First-principles data

c-boron nitride, at 4.5 GPa / DFT (PBE) (remark: without LO-TO splitting) / highest Γ-point phonon frequency 1042 cm^-1 [experiment: BN (zinc blende, F-43m) at ambient pressure: highest zone-centre phonon = 1055 cm⁻¹ (UV Raman)]